Formula	Symmetry	Case	Method	Remark	Result	measured
ZrS3	P21/m	-	r²SCAN0	-	calculated electronic band gap 2.95 eV	optical gap 2.17 eV (monoclinic, single crystal, optical transmission)
Ba3Bi2O9Te	P-3c1, trigonal	-	HSEsol	-	cell length a 6.151 Å; cell length c 14.613 Å	a = 6.183, c = 14.864 Å (diffraction)
Ba4Ga4Se12Sn	P-421c, tetragonal	geometry from r2SCAN plus rVV10 nonlocal correlation	PBE0	-	calculated min. direct gap 3.10 eV	band gap 2.16 eV (tetragonal)
tetragonal STl	I4/mcm, tetragonal	geometry from r2SCAN plus rVV10 nonlocal correlation	PBE0	-	calculated electronic band gap 1.71 eV	band gap 0.9 eV
Ba4Ga5LiSe12	P-421c, tetragonal	-	revPBE	-	cell length a 14.036 Å; cell length c 6.654 Å	a = 13.591, c = 6.515 Å (93 K, diffraction)
eulytite-type Bi4Ge3O12	-	-	HSE06	-	ε(0) 14.1	static permittivity 16 (eulytine, single crystal)
spinel CdCr2O4	Fd-3m	-	r²SCAN+D4	with HSE06's ε∞	top Γ-point phonon frequency ν_max with the long-range dipole-dipole (LO-TO) correction 697 cm^-1	-
MgO	-	-	SCAN	-	heat of formation -3.03 eV per atom	formation enthalpy -601.7 kJ/mol (298 K, coarse-crystalline)
YNiC2	Amm2	-	HSE06	-	atomic volume 12.0 A^3/atom	-
CdCl2-type I2Ni	-	-	r²SCAN+D4	-	cell length a 3.939 Å; cell length c 19.931 Å	a = 3.892 Å (CdCl2 type)
CCr2Ga	P63/mmc, hexagonal	-	HSE06+D3	-	atomic volume 11.7 A^3/atom	-
rock-salt TiN	Fm-3m	-	AM05	-	incompressibility 301 GPa	bulk modulus 282 GPa (powder, radial X-ray diffraction in a diamond-anvil cell at 54.7 degrees)
Ba3ClO10P3	Pca21, orthorhombic	-	r²SCAN0	-	heat of formation -3.02 eV per atom	-
rock-salt BaO	Fm-3m, cubic	-	vdW-DF3-opt2	-	incompressibility 76 GPa	bulk modulus 73.97 GPa (rock salt, 296 K, adiabatic, Hill average of single-crystal constants, ultrasonic pulse)
K3S4Sb	Cmc21, orthorhombic	-	r²SCAN0	-	heat of formation -1.11 eV per atom	-
Li2B4O7	I41cd	-	r²SCAN0	-	heat of formation -2.64 eV per atom	formation enthalpy -803.6 kcal/mol (polycrystal, 298 K, solution calorimetry)
As2K3S8Sm	C2/c, monoclinic	-	PBE+D3	-	atomic volume 26.8 A^3/atom	volume 27.49 Å³/atom (220 K, diffraction)
Heusler AlNi2Ta	-	-	HSE06	-	cell length a 5.933 Å	a = 5.96 Å
CInZr2 MAX phase	P63/mmc, hexagonal	-	optB88-vdW	-	incompressibility 121 GPa	bulk modulus 127 GPa (211 MAX phase, hexagonal, powder, high-pressure XRD in DAC)
Bi2Ga4O9	Pbam	-	BLYP	-	cell length a 8.167 Å; unit-cell edge length b 8.586 Å; cell length c 6.066 Å	a = 7.733, b = 8.173, c = 5.823 Å (293 K, diffraction, on the paper's own axes)
Bi2I4O13	P212121, orthorhombic	-	PBE0	-	calculated electronic band gap 5.37 eV	-
AlI3	P21/c	-	r²SCAN+D3	-	calculated min. direct gap 3.53 eV	-
GaSb	-	-	vdW-DF2	-	heat of formation -0.18 eV per atom	formation enthalpy -41.8 kJ/mol (298 K)
rhombohedral IKO3	R3m, rhombohedral	-	revPBE	it relaxed far from the starting structure	heat of formation -0.79 eV per atom	IKO3 (P1): formation enthalpy -1.039 eV/atom (298 K)
Bi12O20Ti	I23, cubic	-	optB86b-vdW	-	cell length a 10.189 Å	a = 10.176 Å (γ, bcc sillenite)
CaB4O7	P21/c	-	HSEsol	-	calculated min. direct gap 7.54 eV	-
Li2EuGeS4	I-42m	-	PBE0	-	atomic volume 20.8 A^3/atom	-
B10Ba2O17	P-1, triclinic	-	MS2	it relaxed far from the starting structure	cell length a 6.714 Å; unit-cell edge length b 9.978 Å; cell length c 10.153 Å; α 75.41 degrees; ∠(a, c) 82.61 degrees; unit cell angle ∠(a, b) 72.84 degrees	-
KEuGeS4	P21	-	optB88-vdW	-	site-resolved spin magnetic moment of Eu 6.40 Bohr magnetons	-
ZrIrSn	P-62c	-	HSE06+D3	-	heat of formation -1.02 eV per atom	-
FeLa4S10Sb2	Pbcm, orthorhombic	-	r²SCAN+D4	in its own antiferromagnetic order	net spin moment 0.00 μ_B/atom	-
antifluorite GeMg2	-	-	PBE0	-	incompressibility 55 GPa	bulk modulus 54.6 GPa (single crystal, from measured single-crystal elastic constants)